Within PBEsol, ZrMnIn3 (P2/m, monoclinic) (remark: not the ground state) is found to have an E_f of -0.04 eV atom⁻¹.

Sn(Zr)[0] in ZrSn2Se6 (P-3m1, trigonal) (36-atom cell, from the pure elements) was studied in rVV10, where its formation energy E_f equals 3.42 eV.

Within AM05, the (110) surface of MnPd2In (Fm-3m) (8.9 Å film) (remark: doubtful) is found to have a degree of spin polarisation around EF of -21.18 %.

Within r²SCAN, a neutral Se-on-Te antisite in Zn4Se3Te (I-42m) (32-atom cell) is found to have an average outward relaxation of the first-neighbor shell around the defect of -0.124 angstrom and a max. displacement of host atoms of 0.124 angstrom.

The (10-11) surface of Ag4In (R-3m) (10.3 Å film) was studied in PBEsol, where its work function equals 4.15 eV.

Zr2VCoCu2 (C2/m, monoclinic) was studied in PBEsol, where its bulk modulus K equals 161 GPa.

Vac(Zr)[0] (site 1 of 4) in Zr4VCN4 (P1, triclinic) (30-atom cell, from the pure elements) was studied in HSE06 (remark: doubtful: it includes the strain energy of another functional's geometry), where its formation energy E_f equals 3.29 eV.

V(C)[0] (site 1 of 4) in Hf6TiC7 (R-3m, rhombohedral) (42-atom cell, from the pure elements) was studied in HSE06 (remark: doubtful: it includes the strain energy of another functional's geometry), where its formation energy E_f equals 0.54 eV.

Within HSE06, a (010)-oriented Hf2NbWC4 surface (C2/m, monoclinic) (6.3 Å film) is found to have a DOS within ~0.2 eV of EF of 0.340 states/eV per atom.

Within r²SCAN, Ni(Pd)[0] in FePtPdNi (I-4m2, tetragonal) (32-atom cell) is found to have a DOS within ~0.4 eV of EF of 0.735 states/eV per atom, a degree of spin polarisation around EF of -62.29 %, a net μ_spin per cell of 39.37 Bohr magnetons and a maximum spin magnetic moment on a single atom of 3.425 Bohr magnetons.

UPS (P4/nmm) was studied in TM, where its computed E_gap equals 0.00 eV. Experimentally, UPS (P4/nmm) has a band gap of 0 eV (metallic, no gap).

Sr3Ta2O8 (R-3m, rhombohedral) was studied in r²SCAN, where its computed E_gap equals 4.85 eV.

Ti4CP2N (P-3m1, trigonal) was studied in PET-OMAD-S (machine-learned potential), where its E_f equals -1.38 eV atom⁻¹.

BeZnSnGeP4 (I-4, tetragonal) was studied in HSE12s, where its computed E_gap equals 1.75 eV.

Rb2CN2 (C2/m, monoclinic) was studied in HSE06, where its computed maximum bandgap in the neighbourhood of the Fermi energy equals 4.144 eV and its computed occupied-unoccupied gap equals 4.144 eV.

V(In)[0] in Ta3InB2 (P63/mmc, hexagonal) (36-atom cell, from the pure elements) was studied in PET-OMat-S (machine-learned potential), where its formation energy E_f equals 2.26 eV.